With PBE, we obtain for Zr₅TaC₄Si₂ (space group P3̄m1) (lattice parameters set to TaTi₅C₄Si₂ values) a calculated VBM–CBM gap of 0.00 eV.
Experimentally, unstrained SnS2 (2H, P-3m1) has a band gap of 2.2 eV (indirect). Calculations on 2H-SnS₂ (under uniaxial strain of -0.5% in the [11̄00] direction) with GW (G0W0 from PBE) yield a calculated VBM–CBM gap of 2.06 eV.
Calculations on a 2D form of InSbSe₂Te with HSE06 yield a calculated VBM–CBM gap of 0.00 eV.
As measured, unstrained BiSbSe2Te (phase not stated) has a band gap of 0.3 eV (single crystal, approximate, bulk gap of topological insulator). With B3LYP, we obtain for BiSbSe₂Te (space group R3m) ((0001) in-plane biaxial strain of +2.4%) a calculated VBM–CBM gap of 0.94 eV.
Experiment gives GaSb (P63mc) a band gap of 0.84 eV (nanostructure, monochromated valence EELS onset). Calculations on wurtzite GaSb (space group P6₃mc) ((0001) in-plane biaxial strain of +3.6%) with HSEsol (remark: doubtful: the step to a band edge, which was taken from another method's bands, may not hold here) yield a calculated VBM–CBM gap of 0.00 eV.
Calculations on ordered Ge₀.₅Si₀.₅O₂ (space group Pmn2₁) with PBEsol yield a calculated VBM–CBM gap of 2.91 eV.
As measured, unstrained HfS2 (P-3m1) has a band gap of 1.96 eV (indirect). Calculations on 1T-HfS2 (space group P-3m1) (+3% biaxial strain in the (0001) plane) with GW (G0W0 from PBE) yield a calculated VBM–CBM gap of 2.03 eV.
With PBE0, we obtain for HgCd₂Te₃ (space group P3m1) a calculated VBM–CBM gap of 1.39 eV.
With PBEsol, we obtain for Ga6N5P (space group Cm) (+4.5% uniaxial strain along [010]) a calculated VBM–CBM gap of 0.00 eV.
In experiments on CdTe (P63mc), the band gap is 1.47 eV (film, UV-Vis absorption). With mBJ, we obtain for wurtzite CdTe (space group P63mc) (at 1 GPa) a calculated VBM–CBM gap of 1.91 eV.
With revPBE, we obtain for Sr₃RbAsSe₂ (space group P4/mmm) ((001) in-plane biaxial strain of -1%) a calculated VBM–CBM gap of 0.00 eV.
With LDA, we obtain for BiMnNa (space group P4/nmm) a calculated VBM–CBM gap of 0.32 eV.